* CuPtW (P4/nmm, No. 129), (100) slab, 5.5 Å thick film: DFT-HSE06 (remark: doubtful: it includes the strain energy of another functional's geometry) surface energy γ 2.36 J/m2
* WMn3O6 (R-3, No. 148): BEEF-vdW (remark: not the ground state) maximum atom-resolved spin moment 4.465 μB; vs observed: WMn3O6 (Ni3TeO6-type, R3): ordered moment 4.4 μB (for Mn, 5 K, neutron powder diffraction)